First-principles data

Task: estimate the hybrid DFT (HSE06) result for AgIrS2 (No. 166).
Answer: calculated Eg 1.85 eV

Task: estimate the DFT (r2SCAN) result for Li6BeO4 (No. 186).
Answer: calculated Eg 5.78 eV

Q: What does hybrid DFT (HSE06) give for Mg4ZnS5 (No. 160)?
A: The calculated Eg is 3.90 eV.

Task: estimate the DFT (r2SCAN) result for TiNbC2 (No. 166).
Answer: calculated Eg 0.00 eV

Q: What does DFT (r2SCAN) give for ZnBe2O3 (No. 44)?
A: The calculated Eg is 3.94 eV.

Task: estimate the hybrid DFT (HSE06) result for K2ZnV2O7 (No. 113).
Answer: calculated Eg 4.86 eV

Task: estimate the hybrid DFT (HSE06) result for CsSc(SeO3)2 (No. 62).
Answer: calculated Eg 5.83 eV
As measured, CsSc(SeO3)2 (Pnma) has an optical gap of 5.2 eV (298 K, UV-vis diffuse reflectance).

Q: What does hybrid DFT (HSE06) give for MgIn2O4 (No. 160)?
A: The calculated Eg is 2.54 eV.

Q: What does G0W0 with spin-orbit coupling give for Ra2HfO4 (Pnma)?
A: The calculated Eg is 5.26 eV.

Q: What does DFT (r2SCAN) give for Zr4TiAlSi2N (C2/m)?
A: The calculated Eg is 0.00 eV.

Task: estimate the hybrid DFT (HSE06) result for Pb3Hf2O9F2 (No. 15).
Answer: calculated Eg 1.43 eV

Q: What does hybrid DFT (HSE06) give for BaSr3Ti4O12 (No. 123)?
A: The calculated Eg is 3.31 eV.
Experiment gives Ba0.25Sr0.75TiO3 (alloy, Pm-3m) a band gap of 3.4 eV (film, UV-vis spectrophotometry).

Task: estimate the DFT (r2SCAN) result for Tl5AlO4 (No. 14).
Answer: calculated Eg 2.02 eV

Q: What does r2SCAN+rVV10 give for TeSeO4 (No. 9)?
A: The calculated Eg is 3.37 eV.

Q: What does r2SCAN+rVV10 give for Na2InGaSn4 (No. 4)?
A: The calculated Eg is 0.16 eV.

Q: What does hybrid DFT (HSE06) give for CaY4ReIr2AlH24 (P3m1)?
A: The calculated Eg is 3.03 eV.

Task: estimate the DD-RSH-CAM with spin-orbit coupling result for NaBaBr3 (No. 62).
Answer: calculated Eg 6.42 eV

Q: What does hybrid DFT (HSE06) give for Li2ThS3 (C2/m)?
A: The calculated Eg is 3.37 eV.

Task: estimate the G0W0 with spin-orbit coupling result for ZnGa2GeN4 (No. 121).
Answer: calculated Eg 3.23 eV
In experiments on ZnGa2GeN4 (alloy, P63mc), the band gap is 3.02 eV.

Task: estimate the hybrid DFT (HSE06) result for K3Na2AlGe2S8 (No. 5).
Answer: calculated Eg 3.83 eV

Task: estimate the hybrid DFT (HSE06) result for K4ZnO3 (No. 9).
Answer: calculated Eg 2.91 eV

Q: What does hybrid DFT (HSE06) give for Cs4Ta2S11 (Pca21)?
A: The calculated Eg is 2.66 eV.

Task: estimate the hybrid DFT (HSE06) result for Mg3HgSe4 (P-43m).
Answer: calculated Eg 2.30 eV

Task: estimate the rev-vdW-DF2 result for Sn(NH3)BrCl (No. 8).
Answer: calculated Eg 2.71 eV